With SCAN, we obtain for vacancy-ordered double perovskite Cs2SnBr6 a volume per atom of 36.2 Å³/atom.

With PBEsol, we obtain for bcc W a volume per atom of 15.7 Å³/atom. Measurements on it find a volume of 15.85 Å³/atom (298 K, diffraction).

Calculations on CdBi5 in #189 (under 6 GPa) with PET-MAD-S 1.6 (machine-learned potential) yield a volume per atom of 27.8 Å³/atom.

Calculations on ZrTiH2 in #47 (under biaxial strain of -1% in the (010) plane) with PET-OMAD-S (machine-learned potential) yield a volume per atom of 11.2 Å³/atom.

Calculations on GeSb2Te4 in #160 with rev-vdW-DF2 yield a volume per atom of 31.2 Å³/atom.

Calculations on orthorhombic GeSe (under biaxial strain of -1.6% in the (100) plane) with rev-vdW-DF2 yield a volume per atom of 22.8 Å³/atom. When unstrained GeSe (Pnma) is measured, the volume is 22.57 Å³/atom (diffraction).

Calculations on A15 Mo3Ga in #223 with PET-OMat-S (machine-learned potential) yield a volume per atom of 15.2 Å³/atom. Experimentally, it has a volume of 15.06 Å³/atom (65 K, diffraction).

Calculations on BaAlGaO3Br2 in #190 with PBEsol yield a volume per atom of 18.6 Å³/atom.

With SevenNet-l3i5 (machine-learned potential), we obtain for full-Heusler Co2FeAl a volume per atom of 11.6 Å³/atom.

With PET-MAD-S 1.6 (machine-learned potential), we obtain for In3GaBi4 in #215 a volume per atom of 36.8 Å³/atom.

With AM05, we obtain for ThPdSn in #216 a volume per atom of 25.2 Å³/atom.

With PBEsol, we obtain for YInGa2O6 in #164 a volume per atom of 11.9 Å³/atom.

Calculations on CaGa4O7 in #15 (uniaxial strain ∥ [001]: -1%) with PET-MAD-S 1.6 (machine-learned potential) yield a volume per atom of 13.5 Å³/atom. In the lab, unstrained CaGa4O7 (C2/c) shows a volume of 13.36 Å³/atom (diffraction).

Calculations on Co3Pd in C2/m with MACE-MPA-0 (machine-learned potential) yield a volume per atom of 12.2 Å³/atom.

With MACE-MPA-0 (machine-learned potential), we obtain for Hf2GeSiO8 in I-4 (-1.5% biaxial strain in the (110) plane) a volume per atom of 10.1 Å³/atom.

Calculations on Gd5CoTl3 in #193 with PBE+U yield a volume per atom of 27.8 Å³/atom.

Calculations on InGaZnO4 in R3m (-1.5% uniaxial strain along [0001]) with MACE-MPA-0 (machine-learned potential) yield a volume per atom of 12.1 Å³/atom.

With PW91, we obtain for CuGaO2 in R3m a volume per atom of 12.6 Å³/atom. In the lab, CuGaO2 (R-3m) shows a volume of 11.32 Å³/atom (diffraction).

With r2SCAN, we obtain for β1-Ni3Si (under 5 GPa) a volume per atom of 10.2 Å³/atom.

With r2SCAN, we obtain for GaAlSb2 in C2/m (+1% biaxial strain in the (001) plane) a volume per atom of 23.5 Å³/atom.

Calculations on CuAlO2 in #156 with MACE-MPA-0 (machine-learned potential) yield a volume per atom of 11.7 Å³/atom. Experimentally, CuAlO2 (R-3m) has a volume of 10.04 Å³/atom (diffraction).

With PBEsol, we obtain for LiFeN in #186 (uniaxial strain ∥ [0001]: +0.75%) a volume per atom of 10.5 Å³/atom.

With PBE, we obtain for Ca6AuGa in C2/m a volume per atom of 33.3 Å³/atom.

With PBEsol, we obtain for Co2CuAl2 in P3m1 a volume per atom of 12.8 Å³/atom.

With PBEsol, we obtain for CrNbSe4 in Cmmm a volume per atom of 21.4 Å³/atom.

With PBE+D3(BJ), we obtain for WPF in #187 a volume per atom of 14.7 Å³/atom.

With PET-OMat-S (machine-learned potential), we obtain for Sr2PdAu3Ge4 in #24 a volume per atom of 21.7 Å³/atom.

Calculations on Ti2NbW3Al10 in #99 (under biaxial strain of +3% in the (110) plane) with LDA yield a volume per atom of 15.7 Å³/atom.

Calculations on MnNiSe2 in R3m with rev-vdW-DF2 yield a volume per atom of 19.6 Å³/atom.

With PBEsol, we obtain for PtCuAl4 in #65 (under 6 GPa) a volume per atom of 15.9 Å³/atom.

With rev-vdW-DF2, we obtain for GeScSbS4 in #160 a volume per atom of 22.2 Å³/atom.

With EAM (force field), we obtain for dhcp Al a volume per atom of 16.6 Å³/atom. In the lab, Al (Fm-3m) shows a volume of 16.60 Å³/atom (diffraction).